First-principles data

Crystal; Symmetry; Case; Theory; Remark; Result; observed
TlGeTe; -; nanosheet; PBE; -; "average nearest-neighbor distance ⟨dNN⟩ 2.744 Å; thickness excluding van der Waals radii 9.159 Å; a-axis length 4.328 Å; average distance from the Tl site to its 4 nearest neighbors 2.864 Å"; -
WS2; P63/mmc; +2% uniaxial strain along [11-20], other dimensions held; PET-OMAD-S+D3(BJ) (machine-learned potential); without LO-TO splitting; highest-frequency Γ mode without LO–TO splitting 434 cm-1; unstrained WS2 (P63/mmc): highest zone-centre phonon = 438.3 cm⁻¹ (powder, 300 K, infrared reflectance)
Zr2HfO6; C2, #5; -3% uniaxial strain along [001]; PBE; -; calculated Eg 4.51 eV; -
OsNi2Si; Fm-3m; -; PBE; -; "electronic DOS in a window of about ±0.2 eV centered on the Fermi energy 1.089 states/eV per atom; avg. Fermi velocity vF 2.060 10⁵ m/s"; -
Al6Se5S; -; nanosheet; PBE; -; E_vac − E_VBM 5.92 eV; -
hcp Pd; P63/mmc; -; r2SCAN; -; "electronic DOS in a window of about ±0.2 eV centered on the Fermi energy 2.190 states/eV per atom; avg. Fermi velocity vF 2.618 10⁵ m/s"; -
ilmenite CdSnO3; R-3; -; mBJ; -; calculated Eg^dir 2.891 eV; band gap = 3.07 eV (ilmenite)
Fe2Sc3Si3; Cmcm, #63; -; PET-OMat-S (machine-learned potential); -; cell volume per atom 15.8 Å3/atom; -
ZnPbSe2; R-3m, #166; -3.6% biaxial strain in the (0001) plane, other dimensions held; SevenNet-l3i5 (machine-learned potential); -; "E(ε) − E(0) 26.12 meV/atom; average of the two in-plane principal stresses (tension taken as positive) -5.172 GPa"; -
VNbO4; P21; +2% uniaxial strain along [100]; SevenNet-0 (machine-learned potential); -; cell volume per atom 11.8 Å3/atom; -
SnVS4; P-3m1, #164; -; PBE+D3(BJ); -; E_form -0.67 eV atom⁻¹; -
TiZrBa2O6; Pmm2, #25; -; PET-MAD-S 1.6 (machine-learned potential); -; cell volume per atom 14.0 Å3/atom; -
TaBiBa2O6; R-3, #148; -; LDA; doubtful: it includes the strain energy of another functional's geometry; E_form -3.00 eV atom⁻¹; -
GaInCu2O4; P-3m1, #164; -; GW (G0W0@PBE); -; calculated Eg^dir 2.063 eV; -
GeSi5C6; P3m1, #156; -; r2SCAN+SOC; -; cell volume per atom 10.6 Å3/atom; -
cristobalite-type BPO4; I-4; -; PBEsol; -; electron effective mass 0.58 m₀; -